Simulation summary

[r2SCAN meta-GGA] antiperovskite Mn₄N, under 12 GPa: volume per atom = 11.4 Å^3/atom; vs measured: Mn4N (Pm-3m) at ambient pressure: volume = 11.57 Å³/atom (diffraction)
[r2SCAN meta-GGA] Mn5Hg2S6Se (Imm2) (remark: not the ground state): magnetic moment = 1.79 Bohr magnetons per atom
[DFT (PBEsol)] α-Ti, applied [0001]–[112̄0] shear of +1.8%: theoretical electronic band gap = 0.00 eV; vs measured: unstrained Ti (P63/mmc): band gap = 0 eV (a metal, no gap)
[DFT-LDA] VZrI₆ (#162), under 4 GPa (remark: not the ground state): largest atomic spin magnetic moment = 1.944 μ_B